DFT results

indium niobium sulfide InNbS4 (I-4) by PBE+D3(BJ) -> formation enthalpy -0.67 eV atom⁻¹
Hf2Ti4C3N3 (Cm) by DFT-r2SCAN -> formation enthalpy -1.52 eV atom⁻¹
PbSi5C5Sn (P3) by PET-OMat-S (machine-learned potential) -> formation enthalpy 0.36 eV atom⁻¹
CuAlMo2Se8 (P2) by DFT-PBE -> formation enthalpy -0.27 eV atom⁻¹
Li2PdIn intermetallic (F-43m) by DFT-PBEsol -> formation enthalpy -0.49 eV atom⁻¹
ScGe2TaO6 (Pmm2) by DFT (LDA) (remark: doubtful: it includes the strain energy of another functional's geometry) -> formation enthalpy -2.57 eV atom⁻¹
BaCaTi2O6 (I-42m) by DFT-PBEsol -> formation enthalpy -3.21 eV atom⁻¹
LN (LiNbO3) (Amm2) by MACE-MPA-0 (machine-learned potential) -> formation enthalpy -2.55 eV atom⁻¹; vs experimental value: LiNbO3 (R3c): formation enthalpy = -1338 kJ/mol
gallium scandium nitride GaScN2 (P-4m2) by DFT-PBE -> formation enthalpy -0.97 eV atom⁻¹
CaCoCO2 (P4/mmm) by DFT-PBEsol (remark: doubtful: it includes the strain energy of another functional's geometry) -> formation enthalpy -0.75 eV atom⁻¹
copper cobalt sulfide CuCoS2 (R-3m) by PET-OMat-S (machine-learned potential) -> formation enthalpy -0.17 eV atom⁻¹
strontium bismuth tantalum oxide Sr2BiTaO6 (Pmm2) by DFT-PBE (remark: doubtful: it includes the strain energy of another functional's geometry) -> formation enthalpy -2.44 eV atom⁻¹
lead tin telluride Pb6SnTe7 (R-3) by rSCAN (remark: doubtful: it includes the strain energy of another functional's geometry) -> formation enthalpy -0.46 eV atom⁻¹
ruthenium disulphide (RuS2) (Pnnm) by MACE-MPA-0 (machine-learned potential) -> formation enthalpy -0.51 eV atom⁻¹; vs experimental value: RuS2 (Pa-3): formation enthalpy = -47 kcal/mol, or -0.679 eV/atom (298 K)
orthorhombic copper monoselenide by DFT-r2SCAN -> formation enthalpy -0.19 eV atom⁻¹; vs experimental value: formation enthalpy = -36.8 kJ/mol (β, 298 K)
TiZrO4 (Cmmm) by DFT-PBE -> formation enthalpy -3.19 eV atom⁻¹; vs experimental value: TiZrO4 (orthorhombic alpha-PbO2 type, disordered, Pbcn): formation enthalpy = -2015 kJ/mol (powder, 298 K, oxide-melt solution calorimetry with tabulated oxide enthalpies)